[DFT-r2SCAN] ZrTiCo6Al4 (space group I4/mmm): volume = 12.6 Å³ per atom
[rigid-ion Morse (force field)] Zr3SnO8 (space group Cm): volume = 14.8 Å³ per atom
[non-SCC DFTB (tight binding)] SiO2 (space group I-42d), +1% uniaxial strain along [110]: volume = 14.2 Å³ per atom [experiment: unstrained SiO2 (P3221): volume = 12.55 Å³/atom (diffraction)]
[mBEEF] CsRb2AsF6 (space group R3): volume = 21.1 Å³ per atom
[MACE-MPA-0 (machine-learned potential)] PtAsTe (space group Pmn21): volume = 22.5 Å³ per atom
[PET-OMAD-S (machine-learned potential)] Cd3MgS2Te2 (space group R3m): volume = 28.8 Å³ per atom
[DFT-r2SCAN] GaVO4 (space group Cmcm): volume = 11.5 Å³ per atom
[PET-OMAD-S (machine-learned potential)] GaAl3As4 (space group Cm): volume = 22.9 Å³ per atom
[DFT-r2SCAN] Cu2CdGeSe2Te2 (space group Fmm2): volume = 25.8 Å³ per atom
[DFT-r2SCAN] In5P2As3 (space group I-4m2): volume = 27.4 Å³ per atom
[BLYP] MgIrZn (space group Amm2): volume = 15.6 Å³ per atom
[PET-OMat-S (machine-learned potential)] ZnCdC2N4 (space group R-3m), (2,2) superlattice: volume = 12.4 Å³ per atom
[DFT-HSE06] TiIrBi (space group F-43m): volume = 20.2 Å³ per atom
[DFT-PBEsol] LiInC (space group F-43m): volume = 12.8 Å³ per atom
[DFT-HSE06] Zn2Cd2SeTe3 (space group C2): volume = 30.4 Å³ per atom
[bond-order (force field)] Cd2SeTe (space group I-42d): volume = 30.6 Å³ per atom
[DFT-PBEsol] NaGaO2 (space group R-3m), +3% biaxial strain parallel to (0001): volume = 10.8 Å³ per atom [experiment: unstrained NaGaO2 (Pna21): volume = 13.12 Å³/atom (diffraction)]
[r2SCAN+D3(BJ)-ATM] Cu2ZnSiSeSTe2 (space group Cm): volume = 22.6 Å³ per atom
[DFT-r2SCAN] Si2GeSn (space group P3m1), -1% biaxial strain parallel to (10-10): volume = 23.7 Å³ per atom
[DFT-r2SCAN] B4P2AsSb (space group P-4m2), -4.5% uniaxial strain along [001]: volume = 13.3 Å³ per atom
[vdW-DF3-opt2] CrB-type YSi, +3% biaxial strain parallel to (100): volume = 22.3 Å³ per atom
[DFT-PBEsol] SrGeP2O8 (space group C2/m): volume = 12.2 Å³ per atom [experiment: SrGeP2O8 (C2/c): volume = 12.17 Å³/atom (293 K, diffraction)]
[HSE12s] NaCuS (space group P63/mmc): volume = 18.0 Å³ per atom
[DFT-PBEsol] ScKSe2 (space group R3m): volume = 27.8 Å³ per atom